## Al2BP2As (I-4m2), -1% uniaxial strain along [100]
PBEsol+D3(BJ) results
cell volume per atom: 18 Å3/atom

## B1 ZnO, -1.5% uniaxial strain along [001]
PBEsol results
calculated energy gap: 0.9 eV
measured: unstrained ZnO (P63mc): band gap 3.4 eV

## PdK2F3Cl (Amm2)
r²SCAN results
cell volume per atom: 20 Å3/atom

## ScRuRhGa (F-43m)
LDA results
frequency of the lowest Γ-point optical mode (negative values denote imaginary frequencies): 175.2 cm⁻¹

## Zn3Cd3S4Te2 (P3m1)
r²SCAN results
unit cell dimension a: 4.159 Å
lattice constant c: 20.34 Å
crystallographic density Dx: 4.997 g/cm^3
average nearest-neighbor distance ⟨dNN⟩: 2.443 Å

## AlIn5As3P3 (P3m1)
PBEsol results
cell volume per atom: 26 Å3/atom

## NbPt2Cu (Pmmm)
PBEsol results
remark: without LO-TO splitting
highest optical phonon frequency at Γ: 224 cm⁻¹

## ordered CdS0.5Se0.25Te0.25 (P3m1)
PET-OMat-S+D3(BJ) (machine-learned potential) results
formation energy: -0.5 eV per atom

## CuLa2 (P-3m1)
SCAN results
DOS within ~0.2 eV of EF: 0.974 states/eV per atom

## Li2TiF6 (P-31m)
optB86b-vdW results
formation energy: -3.4 eV per atom

## ordered Sn0.5Ge1.5SiN4 (R3m)
PBEsol results
frequency of the lowest Γ-point optical mode (negative values denote imaginary frequencies): 141.9 cm⁻¹
direction-averaged optical dielectric constant: 6.661
lattice thermal conductivity (κxx + κyy + κzz)/3 at room temperature: 21.75 W/mK
300 K lattice thermal conductivity (LTC) transverse to the c axis: 21.57 W/mK
c-axis lattice thermal conductivity at room temperature: 22.11 W/mK
κl,avg (300 K, no isotope scattering): 22.63 W/mK

## Bi2ScSbS6 (P1)
r²SCAN results
frequency of the lowest Γ-point optical mode (negative values denote imaginary frequencies): 36.62 cm⁻¹
direction-averaged optical dielectric constant: 8.996
orientationally averaged refractive index in the long-wavelength limit: 2.999

## SrS2 (C2/c)
PBEsol+D3 results
cell volume per atom: 24 Å3/atom

## AlNiPdTi (F-43m)
r2SCAN+rVV10 results
DOS within ~0.2 eV of EF: 0.805 states/eV per atom
average Fermi velocity: 3.305 10⁵ m/s

## Cs3PS4 (I-43m)
PET-MAD-S 1.6+D3(BJ) (machine-learned potential) results
remark: doubtful: the cell is unstable against strain in DFT
C11: 40.29 GPa
C12: 5.37 GPa
C44: -7.42 GPa

## Mg2CuGaSe4 (I-42m), +2.4% uniaxial strain along [110]
PBEsol results
frequency of the lowest Γ-point optical mode (negative values denote imaginary frequencies): 61.56 cm⁻¹